With PBE, we obtain for RuNb₂C [P6₃/mmc] (remark: doubtful: it includes the strain energy of another functional's geometry) a ΔHf of -0.38 eV per atom.

Calculations on AlB₂N₃ [I-4m2] with MACE-MPA-0+D3(BJ) (machine-learned potential) yield a cell volume per atom of 7.2 Å^3/atom.

Calculations on CsCl-type AuY with LDA yield a calculated band-gap energy of 0.00 eV.

Calculations on Ti₂CS MAX phase with PET-OMat-S (machine-learned potential) yield a cell volume per atom of 12.5 Å^3/atom. Measurements on Ti2CS (P63/mmc) find a volume of 12.49 Å³/atom (diffraction).

Calculations on Nb2TaRu3 [P4/mmm] with PBE (remark: doubtful: it includes the strain energy of another functional's geometry) yield a ΔHf of -0.23 eV per atom.

Calculations on TiRe [Pm-3m] with PBEsol yield a density of states N(E) averaged over approximately EF ± 0.2 eV of 0.748 states/eV per atom, a mean Fermi speed of 6.261 10⁵ m/s, an arithmetic mean of the Voigt and Reuss shear moduli of 86.37 GPa, a Young's modulus E in the Hill approximation of 232.4 GPa, a c11 of 388.6 GPa and a c12 of 181.5 GPa.

Calculations on zinc-blende AlAs [F-43m] (-1% uniaxial strain along [111]) with GW (G0W0@PBE) yield a calculated band-gap energy of 1.93 eV. Measurements on unstrained AlAs (F-43m) find a band gap of 2.16 eV (298 K).

With LDA, we obtain for AlInScN₃ [P3m1] an arithmetic mean of the Voigt and Reuss shear moduli of 136.3 GPa, a Young's modulus E in the Hill approximation of 341.2 GPa, a c11 of 434.0 GPa, a c12 of 143.2 GPa and a c13 of 110.5 GPa.